## PbCdSe2 (No. 26)
MACE-MPA-0 (machine-learned potential) results
remark: without LO-TO splitting
highest phonon wavenumber at q = 0 (without LO–TO splitting): 167 cm^-1

## double perovskite Cs2NaYBr6, +0.8% biaxial strain in the (001) plane
PBEsol results
average high-frequency dielectric constant: 3.154
static refractive index n(0) averaged over directions: 1.776
signed birefringence (nε − nω): 0.000

## UPt4Sn (No. 216)
PBEsol results
cell volume per atom: 18 Å³/atom

## Mg3HgZn2S6 (No. 1), Cm order with 40% unlike pairs
HSE06 results
remark: doubtful: it includes the strain energy of another functional's geometry
energy relative to the Cm ordering with 33% unlike pairs: 0.285 meV/atom

## C20H10Br8O4 (No. 2)
r2SCAN+D3(BJ) results
directionally averaged hole effective mass (harmonic mean): 2.135 m₀

## RuIr (P-3m1), -1% biaxial strain in the (0001) plane
rev-vdW-DF2 results
remark: doubtful: the average over energy may be far from the value at the Fermi level itself, and can even change the other way
electronic DOS in a window of about ±0.2 eV centered on the Fermi energy: 0.891 states/eV per atom

## GaIn3AlN5 (R3m), -2.25% uniaxial strain along [11-20], other dimensions held
r2SCAN+D4 results
E_strained − E_unstrained: 5.911 meV/atom
σ_uniaxial (tensile > 0): -6.308 GPa

## USi3 (Pm-3m), +1% biaxial strain in the (001) plane
PET-OMat-S (machine-learned potential) results
cell volume per atom: 16 Å³/atom
experimental value: unstrained USi3 (Pm-3m): volume 16.36 Å³/atom (diffraction)

## Fe6GaSi (No. 187)
PET-OMat-S (machine-learned potential) results
cell volume per atom: 12 Å³/atom

## MoPO5 (No. 15), at 6 GPa
r2SCAN results
calculated bandgap: 0.0 eV

## SbIn3Se6 (No. 11)
r2SCAN results
average distance from the Se site to its first coordination shell: 2.781 angstrom

## Mg2SeS (No. 115), -2% uniaxial strain along [100]
HSE06 results
c lattice constant: 5.875 angstrom
ρ_calc: 2.738 g/cm3
mean NN distance: 2.483 angstrom
shortest Se nearest-neighbour distance: 2.546 angstrom
longest Se bond length in the first coordination shell: 2.553 angstrom
average transverse strain: 0.656 %